1. orthorhombic CuInSe$_{2}$ (copper indium diselenide) [No. 31], -2% isotropic strain within the (010) plane: DFT-PBE a 4.108 Å, b-axis length 8.516 Å, lattice parameter c 5.726 Å, calculated density 5.576 g/cc, average nearest-neighbour interatomic distance 2.469 Å, shortest Se nearest-neighbour distance 2.399 Å [experimental value: unstrained CuInSe2 (chalcopyrite, I-42d): density 5.77 g/cm³]
2. trigonal CrMoN$_{2}$ [No. 164]: DFT-PBE (remark: doubtful) a 2.797 Å, lattice parameter c 5.399 Å, calculated density 7.990 g/cc, average nearest-neighbour interatomic distance 2.075 Å, shortest N nearest-neighbour distance 2.043 Å, maximum first-shell N–neighbour separation r$_{max}$ 2.168 Å
3. SrPt2As2 [P4/nmm], +3% biaxial strain in the (001) plane: DFT-PBEsol a 4.565 Å, lattice parameter c 9.607 Å, calculated density 10.41 g/cc, average nearest-neighbour interatomic distance 2.680 Å, shortest As nearest-neighbour distance 2.492 Å, maximum first-shell As–neighbour separation r$_{max}$ 2.578 Å
4. TiS [P63/mmc], -1% uniaxial strain along [0001]: DFT-PBE a 3.270 Å, lattice parameter c 6.400 Å, calculated density 4.481 g/cc, average nearest-neighbour interatomic distance 2.474 Å, shortest Ti nearest-neighbour distance 2.474 Å, maximum first-shell Ti–neighbour separation r$_{max}$ 2.474 Å [experimental value: unstrained TiS (P63/mmc): a = 3.3, c = 6.44 Å (diffraction); unstrained TiS (hexagonal, P63/mmc): density 4.46 g/cm³ (theoretical density)]
5. YSc2In2N5 [R3m]: DFT-PBEsol a 3.294 Å, lattice parameter c 39.42 Å, calculated density 6.434 g/cc, average nearest-neighbour interatomic distance 2.289 Å, shortest Sc nearest-neighbour distance 2.248 Å, maximum first-shell Sc–neighbour separation r$_{max}$ 2.300 Å
6. orthorhombic NiSb$_{2}$ (nickel diantimonide) [No. 58], -2.4% isotropic strain within the (001) plane: DFT-PBE a 5.096 Å, b-axis length 6.216 Å, lattice parameter c 3.977 Å, calculated density 7.966 g/cc, average nearest-neighbour interatomic distance 2.509 Å, shortest Ni nearest-neighbour distance 2.509 Å [experimental value: NiSb2 (Pnnm): a = 5.184, b = 6.318, c = 3.481 Å (diffraction, on the paper's own axes); unstrained NiSb2 (marcasite, Pnnm): density 8.01 g/cm³ (298 K)]
7. orthorhombic Ga$_{4}$NP$_{2}$As [No. 38], under 8 GPa pressure: DFT-PBEsol a 3.608 Å, b-axis length 7.331 Å, lattice parameter c 10.28 Å, calculated density 5.250 g/cc, average nearest-neighbour interatomic distance 2.126 Å, avg. 1NN shell distance (Ga site) 2.191 Å
8. hexagonal Cd$_{3}$B$_{2}$Sn$_{3}$C$_{2}$ [No. 187]: DFT-PBE a 3.870 Å, lattice parameter c 14.15 Å, calculated density 6.684 g/cc, average nearest-neighbour interatomic distance 2.340 Å, shortest C nearest-neighbour distance 2.235 Å, maximum first-shell C–neighbour separation r$_{max}$ 2.518 Å